Q: What does PBEsol give for rhombohedral Ag3Cu3Sn2 (#160)?
A: The calculated band gap is 0.00 eV.

Task: estimate the r2SCAN result for monoclinic Pt3CoCu6Al2 (#8).
Answer: mean distance from the Pt site to its first shell of neighbours 2.742 Å

Task: estimate the SevenNet-0 (machine-learned potential) result for hexagonal Mg7Zn (#187) (-0.5% strain applied along the [1-100] axis).
Answer: volume 21.7 Å³ per atom

Task: estimate the PBEsol result for Rb2Al2Se3S (P1).
Answer: calculated smallest direct gap 2.732 eV

Q: What does LDA give for InAlB2N4 (P3m1)?
A: The formation energy is -0.66 eV per atom.

Task: estimate the PBEsol result for A15 V3Sn (-2.4% strain applied along the [111] axis).
Answer: volume 14.7 Å³ per atom
Experiment gives unstrained V3Sn (Pm-3n) a volume of 14.99 Å³/atom (diffraction).

Task: estimate the PBEsol result for tetragonal TiNbBi (#129).
Answer: lowest optical phonon at the zone centre (negative if imaginary) 76.06 cm⁻¹

Task: estimate the GW (G0W0 from r2SCAN) result for CoRh3Sb4S4 (R3) (on the lattice of CoRh3As4S4).
Answer: calculated band gap 1.33 eV

Q: What does SevenNet-l3i5+D3(BJ) (machine-learned potential) give for Ti3InN (Pm-3m) (-1.6% uniaxial strain along [001])?
A: The energy relative to the unstrained cell is 2.268 meV/atom and the uniaxial stress, positive in tension is -3.191 GPa.

Task: estimate the HSE06 result for trigonal Ta2WMoCo8 (#156).
Answer: net magnetic moment 1.57 μB per atom

Task: estimate the PBEsol result for Ca3BiO6 (R-3).
Answer: formation energy -2.12 eV per atom

Q: What does r2SCAN+rVV10 give for CaO6Cl2 (C2/c)?
A: The formation energy is -0.87 eV per atom.
In experiments on CaO6Cl2 (phase not stated), the formation enthalpy is -757 kJ/mol (single crystal, 298 K).

Q: What does PBEsol give for orthorhombic PdCuAuIn (#47)?
A: The density is 12.71 g/cm³, the mean distance to the nearest neighbour is 2.757 Å, the lattice constant a is 3.826 Å, the lattice constant b is 3.971 Å, the lattice constant c is 4.142 Å and the mean distance from the Cu site to its 12 nearest neighbours is 2.815 Å.

Task: estimate the PET-OMAD-S (machine-learned potential) result for CaLi2Ga (Fm-3m).
Answer: formation energy -0.23 eV per atom

Task: estimate the r2SCAN result for cubic La2Au6In (#225).
Answer: volume 23.4 Å³ per atom

Q: What does EAM (force field) give for monoclinic Co4PtNi3 (#12)?
A: The volume is 11.4 Å³ per atom.